DFT results

LiGeI3 in R3m by r2SCAN+D4 -> V/N 34.9 Å³/atom
FeF3 in P4/mbm by r2SCAN+U -> V/N 13.9 Å³/atom [experiment: FeF3 (R-3c): volume = 12.98 Å³/atom (diffraction)]
ScWBe2B2 in No. 164 by r²SCAN -> V/N 10.2 Å³/atom
germanium(II) fluoride (GeF2) in No. 19 by r2SCAN+rVV10 -> V/N 15.2 Å³/atom [experiment: volume = 16.73 Å³/atom (diffraction)]
Ca2NiGe2 in C2/m by r²SCAN -> V/N 20.7 Å³/atom
EuGdAs in No. 139 by r²SCAN -> V/N 27.7 Å³/atom
ScTa3Rh4 in P4/mmm by GGA-PBE -> V/N 16.1 Å³/atom
NiBeSi in No. 62, treated as non-magnetic by r²SCAN -> V/N 10.1 Å³/atom
thallium nickelate (TlNiO3) in No. 62 by r²SCAN -> V/N 10.6 Å³/atom [experiment: TlNiO3 (P21/c): volume = 10.66 Å³/atom (diffraction)]
BaSrI4 in No. 10 by HSEsol -> V/N 49.6 Å³/atom
CuSbCl6 in No. 146 by r2SCAN+rVV10 -> V/N 24.8 Å³/atom
BaCo2Ga9 in P6/mmm by r²SCAN -> V/N 17.5 Å³/atom
LiUF6 in No. 148 by r2SCAN+rVV10 -> V/N 13.2 Å³/atom
Li7Al in No. 229 by GGA-PBE -> V/N 17.9 Å³/atom
RbSbO3 in Pn-3 by r2SCAN+rVV10 -> V/N 15.3 Å³/atom
RbKPd2F6 in No. 31 by r²SCAN -> V/N 15.7 Å³/atom
Li2CrN2 in No. 115 by r²SCAN -> V/N 9.2 Å³/atom
NaTa2S4 in No. 164 by r2SCAN+rVV10 -> V/N 18.3 Å³/atom
Tl3TaS4 in No. 217 by r²SCAN -> V/N 29.1 Å³/atom [experiment: volume = 28.20 Å³/atom (diffraction)]
NaH2PO4 in Fdd2 by r2SCAN+rVV10 -> V/N 9.6 Å³/atom [experiment: NaH2PO4 (P21/c): volume = 10.36 Å³/atom (30 K, diffraction)]
SrCo2ThO6 in P1 by r²SCAN -> V/N 11.3 Å³/atom
Os2TiSi in No. 225 by GGA-PBE -> V/N 13.8 Å³/atom
La2Pt2Sn in Immm by r²SCAN -> V/N 24.4 Å³/atom
LiGaGeSe4 in No. 82 by r2SCAN+rVV10 -> V/N 24.8 Å³/atom
In3GaP4 in No. 6 by HSE -> V/N 24.3 Å³/atom
KSc(SO4)2 in No. 12 by r²SCAN -> V/N 14.8 Å³/atom
HgSi3Te6 in P-1, no spin by GGA-PBE -> V/N 60.5 Å³/atom
NaLiTe in Pnma by r²SCAN -> V/N 24.5 Å³/atom [experiment: volume = 25.07 Å³/atom (diffraction)]
YAg2BiSe4 in Imma by r2SCAN+rVV10 -> V/N 24.2 Å³/atom
Cs3IO4 in No. 217 by r²SCAN -> V/N 26.5 Å³/atom
KNiI4 in No. 2 by GGA-PBE -> V/N 37.6 Å³/atom
CsMg2Mn2As3 in No. 99 by r²SCAN -> V/N 25.5 Å³/atom